Relaxed structures from a DFT study of interstitial Mn in MoSi2 (P6222)

They can include metastable forms and reference structures, such as a clean host or a free molecule. Learned potentials proposed many of the starting structures, and made any amorphous part.

A periodic cell (MnMo24Si48, net moment 1 μB), relaxed in DD-RSH-CAM with forces of up to 0.15 eV/Å left:
73
Lattice="0 -7.9397 -6.5772 0 -7.9397 6.5772 -9.1679 0 -6.5772" pbc="T T T"
Si -7.706 -8.601 -10.727
Si -5.691 -8.58 -8.751
Si -7.963 -4.613 -8.763
Mo -7.992 -9.943 -8.711
Si -8.064 -7.26 -8.73
Mo -5.7 -5.94 -8.741
Si -9.004 -14.294 -6.84
Si -6.822 -13.195 -6.581
Mo -4.583 -11.905 -6.566
Si -6.85 -10.611 -6.567
Si -4.593 -9.239 -6.592
Mo -2.353 -7.981 -6.644
Mo -6.878 -7.929 -6.573
Si -4.571 -6.653 -6.582
Si -9.158 -6.647 -6.564
Si -6.87 -5.261 -6.572
Mo -9.165 -3.997 -6.595
Si -6.87 -2.635 -6.572
Mo -4.582 -3.969 -6.55
Mn -0.017 -7.915 -5.46
Si -5.675 -15.173 -4.389
Si -5.74 -12.557 -4.359
Si -8 -11.281 -4.389
Si -3.429 -11.266 -4.361
Mo -5.724 -9.919 -4.4
Si -3.507 -8.65 -4.392
Si -8.027 -8.597 -4.408
Si -5.723 -7.271 -4.396
Mo -8.025 -5.942 -4.393
Mo -3.472 -5.944 -4.376
Si -1.123 -4.678 -4.401
Si -5.772 -4.598 -4.382
Si -8.044 -3.272 -4.399
Si -3.395 -3.342 -4.383
Mo -5.705 -1.993 -4.382
Mo -7.957 -13.858 -4.322
Mo -1.215 -9.959 -4.32
Si -1.491 -7.297 -4.121
Mo -1.17 -13.871 -2.26
Mo -8.002 -9.949 -2.256
Si -8.026 -7.317 -2.251
Si -3.477 -15.235 -2.207
Si -3.434 -12.579 -2.175
Si -1.213 -11.268 -2.189
Si -5.741 -11.243 -2.178
Mo -3.479 -9.942 -2.161
Si -5.695 -8.587 -2.205
Si -3.482 -7.3 -2.17
Mo -5.705 -5.934 -2.223
Si -7.968 -4.593 -2.223
Si -3.441 -4.621 -2.191
Si -5.734 -3.317 -2.192
Si -1.206 -3.349 -2.225
Mo -3.471 -2.005 -2.228
Si -1.105 -8.627 -2.137
Mo -1.185 -5.937 -2.129
Si -0.132 -1.571 -0.239
Mo -6.82 -7.902 -0.067
Si -2.293 -13.249 0.008
Mo -0.003 -11.876 -0.02
Si -2.296 -10.62 0.005
Si -4.598 -9.228 -0.003
Si -0.005 -9.231 0.018
Mo -2.289 -7.948 0.007
Si -4.578 -6.647 -0.011
Si -2.32 -5.264 0.01
Si -2.338 -2.676 -0.013
Mo -1.144 -9.934 2.186
Si -3.449 -8.603 2.182
Si -1.139 -7.287 2.169
Mo -3.45 -5.959 2.176
Si -1.175 -4.597 2.187
Si -1.144 -8.568 4.338

A periodic cell (MnMo24Si48, net moment 3 μB), relaxed in DD-RSH-CAM with forces of up to 0.15 eV/Å left:
73
Lattice="0 -7.9397 -6.5772 0 -7.9397 6.5772 -9.1679 0 -6.5772" pbc="T T T"
Mn -9.05 -7.862 -12.052
Si -7.711 -8.678 -10.662
Si -7.984 -4.615 -8.767
Mo -8.001 -9.961 -8.687
Si -5.697 -8.585 -8.736
Si -8.06 -7.25 -8.716
Mo -5.714 -5.95 -8.748
Si -9.083 -14.256 -6.892
Si -6.83 -13.198 -6.561
Mo -4.583 -11.91 -6.565
Si -6.847 -10.617 -6.555
Si -4.587 -9.239 -6.586
Mo -2.344 -7.964 -6.641
Mo -6.873 -7.931 -6.567
Si -9.167 -6.645 -6.559
Si -4.575 -6.646 -6.582
Si -6.875 -5.264 -6.575
Mo -9.166 -3.992 -6.591
Mo -4.585 -3.973 -6.554
Si -6.876 -2.636 -6.571
Si -5.675 -15.185 -4.405
Si -5.739 -12.555 -4.356
Si -7.997 -11.268 -4.385
Si -3.424 -11.261 -4.366
Mo -5.723 -9.92 -4.393
Si -8.033 -8.601 -4.409
Si -3.491 -8.634 -4.394
Si -5.719 -7.284 -4.391
Mo -8.026 -5.946 -4.399
Mo -3.462 -5.948 -4.371
Si -1.134 -4.662 -4.4
Si -5.768 -4.611 -4.383
Si -8.037 -3.295 -4.4
Si -3.394 -3.343 -4.384
Mo -5.698 -2.008 -4.372
Mo -7.965 -13.85 -4.335
Mo -1.194 -9.95 -4.335
Si -1.436 -7.286 -4.155
Mo -1.18 -13.864 -2.287
Si -8.022 -7.32 -2.257
Si -3.483 -15.234 -2.208
Si -3.439 -12.568 -2.182
Si -5.747 -11.252 -2.176
Si -1.209 -11.257 -2.197
Mo -8.009 -9.944 -2.247
Mo -3.473 -9.945 -2.173
Si -5.701 -8.596 -2.199
Si -3.481 -7.304 -2.174
Mo -5.722 -5.944 -2.218
Si -7.981 -4.609 -2.226
Si -3.438 -4.619 -2.187
Si -5.735 -3.334 -2.181
Si -1.198 -3.338 -2.221
Mo -3.47 -2.007 -2.221
Si -1.123 -8.629 -2.148
Mo -1.173 -5.937 -2.137
Si -0.142 -1.552 -0.231
Si -2.304 -13.241 0.002
Mo -0.012 -11.871 -0.013
Si -2.298 -10.614 0.002
Si -4.59 -9.238 -0.005
Si -0.009 -9.225 0.018
Mo -6.819 -7.908 -0.045
Mo -2.293 -7.946 0.005
Si -4.575 -6.638 -0.016
Si -2.317 -5.267 0.006
Si -2.334 -2.679 -0.002
Mo -1.147 -9.931 2.183
Si -3.453 -8.599 2.185
Si -1.138 -7.289 2.166
Mo -3.454 -5.958 2.179
Si -1.181 -4.593 2.174
Si -1.159 -8.571 4.335

A periodic cell (MnMo24Si48, charge -2, net moment 1 μB), relaxed in DD-RSH-CAM with forces of up to 0.12 eV/Å left:
73
Lattice="0 -7.9397 -6.5772 0 -7.9397 6.5772 -9.1679 0 -6.5772" pbc="T T T"
Si -7.708 -8.602 -10.721
Si -7.974 -4.617 -8.77
Mo -7.984 -9.946 -8.699
Si -5.7 -8.583 -8.744
Si -8.063 -7.256 -8.732
Mo -5.699 -5.937 -8.738
Si -9.018 -14.323 -6.831
Si -6.826 -13.196 -6.588
Mo -4.582 -11.909 -6.563
Si -6.852 -10.61 -6.566
Si -4.593 -9.239 -6.589
Mo -2.365 -7.994 -6.629
Mo -6.879 -7.921 -6.564
Si -4.575 -6.653 -6.584
Si -9.164 -6.648 -6.564
Si -6.874 -5.257 -6.576
Mo -9.163 -3.993 -6.589
Si -6.878 -2.626 -6.575
Mo -4.582 -3.971 -6.549
Mn -0.001 -7.935 -5.453
Si -5.669 -15.18 -4.385
Si -5.742 -12.555 -4.362
Si -7.992 -11.281 -4.387
Si -3.43 -11.263 -4.365
Mo -5.726 -9.92 -4.401
Si -8.037 -8.594 -4.402
Si -3.504 -8.638 -4.383
Si -5.72 -7.28 -4.394
Mo -8.025 -5.942 -4.4
Mo -3.477 -5.949 -4.385
Si -1.132 -4.671 -4.396
Si -5.777 -4.593 -4.386
Si -8.038 -3.27 -4.397
Si -3.395 -3.344 -4.387
Mo -5.697 -1.988 -4.389
Mo -7.936 -13.854 -4.336
Mo -1.239 -9.962 -4.337
Si -1.466 -7.279 -4.143
Mo -1.169 -13.866 -2.256
Mo -8.007 -9.954 -2.254
Si -3.477 -15.234 -2.198
Si -3.43 -12.572 -2.175
Si -1.202 -11.264 -2.194
Si -5.745 -11.248 -2.176
Mo -3.478 -9.944 -2.162
Si -5.698 -8.587 -2.196
Si -1.109 -8.624 -2.153
Si -8.021 -7.315 -2.244
Si -3.474 -7.299 -2.168
Mo -5.702 -5.934 -2.227
Si -7.974 -4.596 -2.223
Si -3.439 -4.621 -2.193
Si -5.734 -3.321 -2.194
Si -1.2 -3.345 -2.224
Mo -3.474 -2.009 -2.229
Mo -1.189 -5.936 -2.121
Si -0.146 -1.554 -0.25
Mo -6.802 -7.885 -0.053
Si -2.289 -13.254 0.002
Mo -0.004 -11.886 -0.012
Si -2.293 -10.624 0.001
Si -4.593 -9.226 -0.008
Si -0.002 -9.231 0.013
Mo -2.286 -7.959 0.013
Si -4.574 -6.642 -0.013
Si -2.315 -5.269 0.011
Si -2.34 -2.682 -0.014
Mo -1.148 -9.933 2.177
Si -3.452 -8.598 2.184
Si -1.132 -7.286 2.173
Mo -3.448 -5.957 2.177
Si -1.179 -4.596 2.192
Si -1.155 -8.568 4.334

A periodic cell (MnMo24Si48, charge -3), relaxed in DD-RSH-CAM with forces of up to 0.14 eV/Å left:
73
Lattice="0 -7.9397 -6.5772 0 -7.9397 6.5772 -9.1679 0 -6.5772" pbc="T T T"
Si -7.764 -8.61 -10.772
Si -7.968 -4.621 -8.774
Mo -7.98 -9.94 -8.717
Si -5.701 -8.582 -8.746
Si -8.055 -7.268 -8.748
Mo -5.685 -5.931 -8.735
Si -9.054 -14.334 -6.782
Mo -2.362 -8.024 -6.65
Si -6.837 -13.201 -6.592
Mo -4.584 -11.908 -6.56
Si -6.855 -10.61 -6.567
Si -4.587 -9.24 -6.586
Mo -6.88 -7.925 -6.567
Si -4.56 -6.661 -6.579
Si -9.162 -6.649 -6.572
Si -6.869 -5.259 -6.577
Mo -9.158 -4.003 -6.603
Si -6.876 -2.63 -6.572
Mo -4.583 -3.97 -6.539
Mn -0.002 -7.936 -5.48
Si -5.684 -15.187 -4.378
Si -5.74 -12.56 -4.361
Si -7.989 -11.29 -4.387
Si -3.432 -11.26 -4.363
Mo -5.727 -9.915 -4.398
Si -8.036 -8.593 -4.397
Si -3.487 -8.63 -4.375
Si -5.713 -7.275 -4.393
Mo -8.021 -5.948 -4.394
Mo -3.458 -5.941 -4.369
Si -1.131 -4.663 -4.404
Si -5.776 -4.591 -4.386
Si -8.039 -3.278 -4.406
Si -3.395 -3.346 -4.386
Mo -5.714 -1.998 -4.374
Mo -7.915 -13.864 -4.315
Mo -1.259 -9.955 -4.316
Si -1.409 -7.268 -4.195
Si -3.476 -15.241 -2.194
Mo -1.164 -13.868 -2.249
Si -3.431 -12.573 -2.173
Si -1.207 -11.26 -2.196
Si -5.742 -11.247 -2.173
Mo -8.01 -9.953 -2.247
Mo -3.49 -9.951 -2.159
Si -5.698 -8.58 -2.193
Si -1.118 -8.612 -2.17
Si -8.033 -7.304 -2.223
Si -3.473 -7.3 -2.169
Mo -5.692 -5.924 -2.233
Si -7.976 -4.596 -2.221
Si -3.442 -4.62 -2.192
Si -5.731 -3.321 -2.193
Si -1.198 -3.346 -2.223
Mo -3.482 -2.016 -2.234
Mo -1.193 -5.943 -2.139
Si -0.114 -1.543 -0.202
Mo -6.803 -7.857 -0.073
Si -2.292 -13.25 0.006
Mo -0.011 -11.875 -0.024
Si -2.299 -10.62 0.002
Si -4.608 -9.218 -0.003
Si -0.006 -9.229 0.004
Mo -2.288 -7.953 0.011
Si -4.582 -6.64 -0.01
Si -2.314 -5.268 0.01
Si -2.331 -2.678 -0.017
Mo -1.15 -9.93 2.182
Si -3.458 -8.604 2.184
Si -1.133 -7.287 2.179
Mo -3.446 -5.964 2.18
Si -1.181 -4.587 2.191
Si -1.142 -8.579 4.354

A periodic cell (MnMo24Si48, charge +3), relaxed in DD-RSH-CAM with forces of up to 0.15 eV/Å left:
73
Lattice="0 -7.9397 -6.5772 0 -7.9397 6.5772 -9.1679 0 -6.5772" pbc="T T T"
Si -8.095 -8.607 -10.973
Mo -5.73 -5.955 -8.871
Mo -8.025 -9.92 -8.796
Si -8.053 -7.292 -8.795
Si -8.011 -4.598 -8.791
Si -5.698 -8.671 -8.668
Si -7.163 -13.111 -6.747
Mo -4.561 -11.847 -6.558
Si -6.871 -10.565 -6.569
Si -9.158 -9.245 -6.584
Si -4.565 -9.241 -6.559
Mo -6.871 -7.914 -6.594
Mo -2.309 -7.933 -6.569
Si -9.146 -6.643 -6.59
Si -4.575 -6.628 -6.602
Si -6.883 -5.284 -6.601
Mo -9.15 -3.977 -6.568
Mo -4.588 -3.996 -6.592
Si -6.893 -2.67 -6.558
Mn -5.721 -13.89 -5.436
Mo -8.097 -13.885 -4.397
Si -8.072 -11.226 -4.388
Si -3.367 -11.243 -4.396
Mo -1.146 -9.925 -4.4
Mo -5.757 -9.846 -4.37
Si -8.039 -8.583 -4.376
Si -3.458 -8.587 -4.404
Si -5.727 -7.257 -4.376
Si -1.137 -7.274 -4.387
Mo -8.006 -5.969 -4.377
Mo -3.454 -5.94 -4.382
Si -5.734 -4.651 -4.373
Si -1.181 -4.625 -4.381
Si -8.004 -3.325 -4.405
Si -3.422 -3.325 -4.376
Mo -5.705 -2.06 -4.368
Si -5.752 -15.556 -4.196
Si -5.723 -12.23 -4.19
Si -3.394 -7.319 -2.285
Si -8.068 -4.589 -2.281
Si -3.452 -15.249 -2.218
Mo -1.135 -13.895 -2.185
Si -3.412 -12.563 -2.221
Si -1.191 -11.247 -2.205
Mo -8.042 -9.926 -2.191
Mo -3.439 -9.932 -2.218
Si -5.697 -8.572 -2.159
Si -1.105 -8.605 -2.205
Si -8.06 -7.3 -2.162
Mo -1.161 -5.954 -2.187
Si -3.405 -4.612 -2.163
Si -5.768 -3.339 -2.158
Si -1.156 -3.317 -2.197
Mo -3.419 -1.986 -2.191
Si -5.762 -11.179 -2.088
Mo -5.73 -5.957 -2.111
Si -4.299 -6.754 -0.172
Si -0.05 -14.604 0
Si -2.312 -13.204 -0.014
Mo -0.043 -11.86 -0.016
Si -2.299 -10.605 -0.006
Si -4.588 -9.288 0.01
Mo -6.896 -8.001 0.022
Mo -2.246 -7.989 -0.016
Si -2.245 -5.246 -0.001
Si -2.287 -2.664 -0.014
Si -0.003 -1.307 -0.014
Mo -1.145 -9.925 2.182
Si -3.391 -8.624 2.192
Si -1.111 -7.283 2.196
Mo -3.362 -5.968 2.174
Si -1.156 -4.637 2.191
Si -1.139 -8.595 4.38

A periodic cell (MnMo24Si48, charge +3, net moment 2 μB), relaxed in DD-RSH-CAM with forces of up to 0.11 eV/Å left:
73
Lattice="0 -7.9397 -6.5772 0 -7.9397 6.5772 -9.1679 0 -6.5772" pbc="T T T"
Si -8.079 -8.589 -10.973
Mo -8.024 -9.922 -8.797
Si -8.04 -7.281 -8.785
Mo -5.731 -5.956 -8.791
Si -8.005 -4.6 -8.78
Si -5.699 -8.69 -8.64
Si -7.143 -13.062 -6.827
Mo -4.567 -11.833 -6.572
Si -6.865 -10.557 -6.562
Si -9.159 -9.252 -6.581
Mo -6.875 -7.934 -6.576
Mo -2.3 -7.937 -6.577
Si -9.147 -6.643 -6.59
Si -4.575 -6.636 -6.591
Si -6.885 -5.276 -6.591
Mo -9.157 -3.973 -6.577
Mo -4.582 -3.977 -6.574
Si -4.568 -9.253 -6.547
Si -6.891 -2.656 -6.546
Mn -5.722 -13.888 -5.464
Mo -8.1 -13.875 -4.389
Si -3.384 -11.262 -4.397
Si -8.069 -11.23 -4.393
Mo -5.753 -9.853 -4.358
Mo -1.146 -9.923 -4.389
Si -8.037 -8.581 -4.372
Si -3.448 -8.6 -4.416
Si -5.727 -7.261 -4.382
Si -1.141 -7.277 -4.39
Mo -8.021 -5.964 -4.392
Mo -3.441 -5.944 -4.394
Si -5.737 -4.648 -4.38
Si -1.166 -4.618 -4.386
Si -8.014 -3.309 -4.417
Si -3.423 -3.328 -4.373
Mo -5.71 -2.056 -4.356
Si -5.714 -15.544 -4.128
Si -5.761 -12.242 -4.122
Si -3.374 -7.337 -2.318
Si -8.09 -4.575 -2.316
Si -3.458 -15.251 -2.206
Mo -1.146 -13.896 -2.186
Si -3.425 -12.572 -2.209
Si -1.208 -11.254 -2.203
Mo -8.041 -9.924 -2.19
Mo -3.439 -9.929 -2.221
Si -5.694 -8.564 -2.173
Si -1.088 -8.597 -2.201
Si -8.054 -7.291 -2.176
Mo -5.731 -5.957 -2.173
Mo -1.15 -5.954 -2.187
Si -3.41 -4.622 -2.176
Si -5.773 -3.347 -2.171
Si -1.168 -3.322 -2.196
Mo -3.421 -1.986 -2.19
Si -5.763 -11.16 -2.06
Si -4.32 -6.802 -0.25
Si -0.022 -14.603 0.006
Si -2.308 -13.207 -0.013
Mo -0.042 -11.858 -0.024
Si -2.298 -10.599 -0.003
Si -4.594 -9.296 0.017
Mo -6.888 -8.015 0.009
Mo -2.246 -7.993 -0.023
Si -2.268 -5.249 0.005
Si -2.279 -2.661 -0.011
Si -0.009 -1.31 -0.011
Mo -1.146 -9.922 2.194
Si -3.394 -8.616 2.188
Si -1.125 -7.292 2.191
Mo -3.359 -5.975 2.186
Si -1.152 -4.634 2.188
Si -1.128 -8.587 4.383

A periodic cell (MnMo24Si48, charge +1), relaxed in DD-RSH-CAM with forces of up to 0.12 eV/Å left:
73
Lattice="0 -7.9397 -6.5772 0 -7.9397 6.5772 -9.1679 0 -6.5772" pbc="T T T"
Si -8.046 -8.611 -10.939
Mo -8.025 -9.94 -8.743
Si -5.719 -8.589 -8.743
Si -8.03 -7.286 -8.743
Mo -5.741 -5.963 -8.743
Si -7.992 -4.635 -8.749
Si -6.904 -13.225 -6.557
Si -4.634 -9.275 -6.6
Mo -6.866 -7.952 -6.552
Mo -2.291 -7.941 -6.553
Si -9.142 -6.651 -6.556
Mo -4.583 -3.995 -6.553
Si -6.862 -2.677 -6.559
Mo -4.602 -11.893 -6.541
Si -6.878 -10.62 -6.54
Si -9.166 -9.256 -6.538
Si -4.582 -6.649 -6.54
Si -6.875 -5.282 -6.549
Mo -9.158 -3.968 -6.545
Si -3.467 -8.734 -4.523
Si -3.417 -3.202 -4.521
Mo -8.022 -13.909 -4.374
Si -5.758 -12.576 -4.373
Si -8.016 -11.268 -4.36
Si -3.414 -11.314 -4.375
Mo -5.754 -9.942 -4.363
Mo -1.141 -9.945 -4.369
Si -8.031 -8.606 -4.357
Si -1.135 -7.313 -4.362
Mo -8.029 -5.964 -4.377
Si -5.744 -4.625 -4.36
Si -8 -3.325 -4.365
Mo -5.737 -1.989 -4.369
Si -5.764 -15.249 -4.312
Si -5.726 -7.323 -4.344
Mo -3.439 -5.968 -4.337
Si -1.155 -4.609 -4.344
Si -3.365 -7.696 -2.474
Si -3.482 -4.244 -2.465
Si -3.463 -15.208 -2.162
Mo -1.141 -13.913 -2.165
Si -3.42 -12.609 -2.16
Si -5.763 -11.284 -2.178
Si -1.163 -11.291 -2.168
Mo -3.45 -10.03 -2.19
Mo -8.024 -9.939 -2.171
Si -5.752 -8.627 -2.168
Si -1.053 -8.636 -2.159
Si -8.058 -7.302 -2.172
Mo -5.811 -5.967 -2.192
Mo -1.077 -5.969 -2.191
Si -8.022 -4.651 -2.166
Si -5.822 -3.309 -2.162
Si -1.121 -3.306 -2.168
Mo -3.43 -1.91 -2.19
Mn -3.455 -5.974 -1.432
Si -0.001 -14.593 0.028
Si -2.294 -13.227 0.036
Mo -0.009 -11.923 0.028
Si -2.244 -10.602 -0.021
Si -4.583 -9.247 -0.005
Mo -6.888 -7.967 0.033
Mo -2.273 -7.981 0.033
Si -2.292 -2.688 -0.002
Si -0.013 -1.32 0.018
Si -4.707 -6.671 0.174
Si -2.175 -5.265 0.163
Mo -1.129 -9.93 2.213
Si -3.464 -8.561 2.202
Si -1.121 -7.298 2.203
Mo -3.439 -5.967 2.251
Si -1.118 -4.628 2.262
Si -1.12 -8.592 4.4

A periodic cell (MnMo24Si48, charge +1, net moment 2 μB), relaxed in DD-RSH-CAM with forces of up to 0.18 eV/Å left:
73
Lattice="0 -7.9397 -6.5772 0 -7.9397 6.5772 -9.1679 0 -6.5772" pbc="T T T"
Si -8.071 -8.61 -10.939
Mo -8.026 -9.938 -8.752
Si -8.04 -7.29 -8.754
Mo -5.732 -5.962 -8.756
Si -7.997 -4.628 -8.767
Si -5.712 -8.607 -8.727
Si -6.897 -13.209 -6.577
Mo -4.581 -11.843 -6.557
Si -6.868 -10.614 -6.557
Si -4.614 -9.269 -6.591
Mo -6.864 -7.95 -6.565
Mo -2.288 -7.943 -6.558
Si -9.144 -6.668 -6.575
Si -6.876 -5.277 -6.562
Mo -4.587 -3.992 -6.558
Si -6.856 -2.67 -6.562
Si -4.579 -6.647 -6.547
Mo -9.12 -3.939 -6.539
Si -3.457 -8.717 -4.496
Si -3.424 -3.21 -4.504
Mo -8.01 -13.913 -4.391
Si -5.747 -12.574 -4.396
Si -8.011 -11.272 -4.378
Si -3.411 -11.301 -4.393
Mo -5.758 -9.938 -4.372
Mo -1.145 -9.935 -4.353
Si -8.037 -8.604 -4.375
Si -5.729 -7.329 -4.359
Si -1.136 -7.289 -4.356
Mo -8.04 -5.96 -4.392
Mo -3.44 -5.967 -4.358
Si -5.743 -4.647 -4.354
Si -1.151 -4.606 -4.36
Si -7.978 -3.327 -4.363
Mo -5.735 -1.999 -4.351
Si -5.812 -15.28 -4.265
Si -3.374 -4.292 -2.453
Si -3.481 -7.634 -2.439
Si -3.46 -15.212 -2.181
Mo -1.15 -13.915 -2.18
Si -3.422 -12.603 -2.18
Si -5.757 -11.285 -2.195
Si -1.17 -11.271 -2.154
Mo -3.459 -10.02 -2.207
Mo -8.024 -9.94 -2.186
Si -5.766 -8.628 -2.176
Si -1.091 -8.592 -2.167
Si -8.052 -7.311 -2.189
Mo -5.824 -6.024 -2.197
Mo -1.062 -5.917 -2.196
Si -8.011 -4.648 -2.176
Si -5.787 -3.349 -2.168
Si -1.108 -3.307 -2.174
Mo -3.422 -1.915 -2.206
Mn -3.46 -5.955 -1.172
Si 0 -14.6 0.014
Si -2.296 -13.229 0.029
Mo -0.011 -11.927 0.012
Si -2.259 -10.606 -0.016
Si -4.59 -9.309 -0.004
Si -0.007 -9.263 0.022
Mo -6.924 -8.002 0.039
Mo -2.296 -8.03 0.023
Si -2.284 -2.631 -0.002
Si -0.02 -1.329 0.014
Si -4.812 -6.817 0.247
Si -2.063 -5.14 0.239
Mo -1.121 -9.937 2.206
Si -3.469 -8.573 2.187
Si -1.131 -7.302 2.182
Mo -3.44 -5.967 2.2
Si -1.071 -4.598 2.308
Si -1.126 -8.592 4.384

A periodic cell (MnMo24Si48, charge -1), relaxed in DD-RSH-CAM with forces of up to 0.18 eV/Å left:
73
Lattice="0 -7.9397 -6.5772 0 -7.9397 6.5772 -9.1679 0 -6.5772" pbc="T T T"
Mn -9.165 -7.931 -11.891
Si -7.661 -8.66 -10.751
Mo -5.724 -5.947 -8.762
Si -7.989 -4.617 -8.782
Mo -7.984 -9.947 -8.716
Si -5.703 -8.585 -8.743
Si -8.068 -7.268 -8.742
Si -9.036 -14.408 -6.79
Si -6.839 -13.204 -6.587
Mo -9.163 -11.902 -6.591
Mo -4.584 -11.909 -6.564
Si -6.854 -10.617 -6.565
Si -4.6 -9.242 -6.592
Mo -2.381 -7.987 -6.627
Mo -6.882 -7.931 -6.569
Si -9.164 -6.642 -6.566
Si -4.588 -6.65 -6.59
Si -6.883 -5.257 -6.586
Mo -4.583 -3.972 -6.567
Si -6.874 -2.632 -6.578
Si -5.652 -15.179 -4.407
Mo -7.974 -13.862 -4.361
Si -5.752 -12.556 -4.374
Si -7.999 -11.266 -4.385
Si -3.421 -11.262 -4.375
Mo -1.205 -9.952 -4.358
Mo -5.735 -9.919 -4.39
Si -8.04 -8.594 -4.399
Si -3.517 -8.641 -4.4
Si -5.727 -7.281 -4.396
Mo -8.024 -5.943 -4.394
Mo -3.484 -5.932 -4.381
Si -5.772 -4.603 -4.39
Si -1.145 -4.644 -4.399
Si -8.026 -3.298 -4.402
Si -3.398 -3.337 -4.389
Mo -5.685 -2.009 -4.385
Si -1.509 -7.224 -4.172
Si -3.48 -15.237 -2.198
Mo -1.156 -13.887 -2.235
Si -3.425 -12.572 -2.18
Si -1.189 -11.264 -2.204
Si -5.75 -11.249 -2.18
Mo -8.018 -9.933 -2.233
Mo -3.455 -9.937 -2.18
Si -5.694 -8.585 -2.196
Si -1.108 -8.613 -2.164
Si -8.011 -7.311 -2.237
Si -3.471 -7.298 -2.167
Mo -5.704 -5.937 -2.22
Si -7.976 -4.609 -2.213
Si -3.441 -4.613 -2.188
Si -5.733 -3.33 -2.19
Si -1.198 -3.332 -2.212
Mo -3.47 -2.004 -2.221
Mo -1.189 -5.935 -2.136
Si -0.129 -1.465 -0.207
Mo -6.782 -7.889 -0.052
Si -2.293 -13.248 -0.001
Si -2.286 -10.624 -0.006
Si -4.581 -9.23 -0.013
Si -0.004 -9.237 0.009
Mo -2.286 -7.947 0.009
Si -4.568 -6.636 -0.016
Si -2.314 -5.261 0.013
Mo -0.004 -3.975 -0.015
Si -2.329 -2.673 -0.01
Mo -1.147 -9.935 2.184
Si -3.444 -8.599 2.182
Si -1.129 -7.286 2.177
Mo -3.438 -5.961 2.187
Si -1.171 -4.61 2.193
Si -1.161 -8.571 4.342

A periodic cell (MnMo24Si48, charge -1, net moment 2 μB), relaxed in DD-RSH-CAM with forces of up to 0.17 eV/Å left:
73
Lattice="0 -7.9397 -6.5772 0 -7.9397 6.5772 -9.1679 0 -6.5772" pbc="T T T"
Si -7.681 -8.617 -10.723
Si -7.967 -4.615 -8.767
Mo -7.99 -9.944 -8.707
Si -5.696 -8.578 -8.741
Si -8.062 -7.262 -8.737
Mo -5.698 -5.936 -8.746
Si -9.031 -14.314 -6.829
Si -6.831 -13.197 -6.584
Mo -4.584 -11.908 -6.566
Si -6.852 -10.611 -6.565
Si -4.591 -9.238 -6.589
Mo -2.358 -7.981 -6.638
Mo -6.877 -7.925 -6.571
Si -9.161 -6.649 -6.565
Si -4.575 -6.649 -6.583
Si -6.871 -5.262 -6.577
Mo -9.165 -3.997 -6.597
Si -6.874 -2.632 -6.572
Mo -4.583 -3.971 -6.548
Mn -0.001 -7.936 -5.435
Si -5.667 -15.172 -4.387
Si -5.743 -12.553 -4.361
Si -7.994 -11.28 -4.39
Si -3.429 -11.265 -4.364
Mo -5.727 -9.917 -4.398
Si -8.034 -8.595 -4.407
Si -3.506 -8.646 -4.385
Si -5.724 -7.276 -4.394
Mo -8.026 -5.943 -4.396
Mo -3.477 -5.938 -4.373
Si -1.126 -4.666 -4.397
Si -5.776 -4.596 -4.384
Si -8.045 -3.275 -4.398
Si -3.394 -3.342 -4.385
Mo -5.696 -2 -4.377
Mo -7.954 -13.853 -4.323
Mo -1.22 -9.962 -4.326
Si -1.493 -7.265 -4.145
Mo -1.168 -13.874 -2.261
Mo -8.005 -9.947 -2.258
Si -3.477 -15.234 -2.203
Si -3.436 -12.575 -2.175
Si -1.208 -11.266 -2.191
Si -5.738 -11.245 -2.175
Mo -3.476 -9.945 -2.169
Si -5.699 -8.587 -2.201
Si -1.111 -8.618 -2.157
Si -8.021 -7.314 -2.242
Si -3.478 -7.303 -2.165
Mo -5.705 -5.933 -2.224
Si -7.975 -4.601 -2.225
Si -3.442 -4.618 -2.187
Si -5.731 -3.324 -2.188
Si -1.2 -3.341 -2.226
Mo -3.469 -2.007 -2.226
Mo -1.185 -5.938 -2.129
Si -0.135 -1.563 -0.248
Mo -6.809 -7.898 -0.06
Si -2.293 -13.248 0.005
Mo -0.003 -11.882 -0.019
Si -2.296 -10.619 0.002
Si -4.593 -9.23 -0.006
Si -0.007 -9.23 0.012
Mo -2.289 -7.954 0.007
Si -4.577 -6.642 -0.012
Si -2.316 -5.267 0.012
Si -2.337 -2.682 -0.01
Mo -1.145 -9.934 2.181
Si -3.448 -8.602 2.183
Si -1.135 -7.285 2.168
Mo -3.447 -5.96 2.179
Si -1.177 -4.598 2.188
Si -1.153 -8.568 4.336
